DFT results

| Crystal | Space group | System | Method | Remark | Computed band gap [eV] | experimental value |
|---|---|---|---|---|---|---|
| AlAs5Ga2In2(11-20) surface | R3m | d_slab = 8.4 Å | HSEsol | - | 1.7 | - |
| matlockite-type BaFI | P4/nmm | - | PBEsol | - | 3.8 | - |
| strontium aluminum niobate | P4/mmm | - | rSCAN | - | 0.8 | - |
| ordered Ca0.5Sr0.5F2(11-20) surface | R-3m | d_slab = 5.9 Å | HSE06@PBE | - | 7.3 | - |
| rock-salt zinc oxide(001) surface | - | d_slab = 12.8 Å | HSE06@PBE | - | 2.6 | bulk ZnO (wurtzite, P63mc): band gap 3.37 eV (bulk) |
| TaNbP2 | Pc | (010) surface, 14.1 Å film | PBE | doubtful: so small a gap may close between the k-points | 0.0 | - |
| NbW(010) surface | Cmmm | d_slab = 4.5 Å | PBE | - | 0.0 | - |
| CNNb2(010) surface | Pmmn | d_slab = 8.8 Å | PBE | - | 0.0 | - |
| MoS3TeW | Pm | 2D sheet, N = 2 layers | rev-vdW-DF2 | - | 0.7 | - |
| zinc-blende cadmium sulfide(110) surface | F-43m | d_slab = 10.3 Å | r2SCAN | - | 2.0 | bulk CdS (cubic, F-43m): band gap 2.41 eV |
| CsAg3S2 | C2/m | - | PBE+D4 | - | 0.5 | - |
| AsGa2N(11-20) surface | P3m1 | d_slab = 7.1 Å | PBE | - | 0.6 | - |
| ordered Hf0.5Ti0.5S2 | P2/m | 2D sheet, N = 3 layers | LDA | - | 0.2 | - |
| HInO2 | Pmn21 | (100) surface, 5.0 Å film | PBE | - | 1.5 | HInO2 (Pmn21): optical gap 3.7 eV (at an unstated temperature, by diffuse reflectance, on a powder) |
| Pd7Se2 | P21/c | (010) surface, 10.7 Å film | r2SCAN | - | 0.0 | - |
| ordered Ge0.5Si0.5O2(001) surface | P21 | d_slab = 14.1 Å | PW91 | - | 2.7 | - |